How well do first-principles methods describe Yb2(C2O4)(HPO3)2·4H2O (P-1)?

Volume. Calculations give 10.09 Å³/atom with r2SCAN. Experiment gives 10.27 Å³/atom (293 K, diffraction).